- Al₂GaLuO₆ (R3m): RS-DDH calculated minimum direct energy gap 5.606 eV
- AlSb₂O₄Br (P4/mmm): vdW-DF calculated minimum direct energy gap 1.806 eV
- In₂SrI₄ (C2/m), at 1 GPa: PBEsol calculated minimum direct energy gap 2.280 eV
- chalcostibite copper antimony disulphide (Pnma), ε_biax = -2.4% in the (001) plane, all other strains zero: HSE06 calculated minimum direct energy gap 1.964 eV, elastic strain energy 9.659 meV/atom, average in-plane stress (tensile positive) -3.301 GPa; vs measured: unstrained CuSbS2 (Pnma): smallest direct gap 1.6 eV (300 K, optical absorption)
- zinc telluride (ZnTe), uniaxial strain ∥ [111]: +0.5%: HSE06 calculated minimum direct energy gap 2.221 eV; vs measured: unstrained ZnTe (F-43m): band gap 2.3 eV (bulk)
- Rb2InLaI6 (R3), at 1 GPa: HISS+SOC calculated minimum direct energy gap 3.297 eV
- CdPb₄STe₄ (R3̄m), +3% strain along [11̄00], no Poisson relaxation: HSE06 calculated minimum direct energy gap 1.111 eV, elastic strain energy 5.187 meV/atom, axial stress under uniaxial loading (tensile positive) 1.594 GPa
- MgZnSSe (R3m): r²SCAN+D3(BJ) calculated minimum direct energy gap 2.206 eV
- Ag₂BaSe₂ (P3̄m1), in the SrAg₂Se₂ lattice: HSE06 calculated minimum direct energy gap 1.701 eV
- Zr2Sn3S7Se3 (P3m1): HSE06+D3(BJ) calculated minimum direct energy gap 1.867 eV, orientationally averaged effective hole mass (harmonic average) 0.335 m_0
- HgMg3Se4 (P-43m): HSE06 calculated minimum direct energy gap 2.293 eV, orientationally averaged effective hole mass (harmonic average) 0.421 m_0
- As₂S₂Se (R3̄m): r²SCAN+D3(BJ) calculated minimum direct energy gap 1.015 eV
- Li₂B₂ZrO₆ (R3̄m): B3PW91 calculated minimum direct energy gap 5.112 eV
- AgPS (Pnma): PBEsol+D3(BJ) (remark: doubtful: the gap is so narrow that the bands may be crossed or inverted) calculated minimum direct energy gap 0.198 eV
- magnesium orthogermanate (Mg₂GeO₄) (Cmc2₁), at 5 GPa: RS-DDH calculated minimum direct energy gap 6.842 eV; vs measured: Mg2GeO4 (spinel, Fd-3m): optical gap 5.1 eV (film, spectroscopic ellipsometry)
- Ge₂Sn₄Se₅Te (P3m1): r2SCAN calculated minimum direct energy gap 0.397 eV
- HfZrO4 (Cmmm), at 3 GPa: LDA calculated minimum direct energy gap 3.724 eV
- Pb₃GeSSe₃ (Cm): PBEsol calculated minimum direct energy gap 0.457 eV
- BaMgAsF (P4/nmm): N12-SX calculated minimum direct energy gap 1.998 eV
- InSc₃N₄ (I4/mmm): HSE06 calculated minimum direct energy gap 1.801 eV
- CsRbTl2Hg2S4 (P2), +1% biaxial strain in the (001) plane: HSE06 calculated minimum direct energy gap 2.255 eV
- Sr₄BaN₂Se₂ (C2/m), in the BaSr₄N₂S₂ lattice: r2SCAN calculated minimum direct energy gap 1.233 eV
- V2O5 (P-1), +2% uniaxial strain along [100]: DD-r²SCANH calculated minimum direct energy gap 3.978 eV; vs measured: unstrained V2O5 (Pmmn): smallest direct gap 2.3 eV (powder, diffuse reflectance)
- InSc₂N₃ (I4/mmm), at 20 GPa: HSE06 calculated minimum direct energy gap 1.543 eV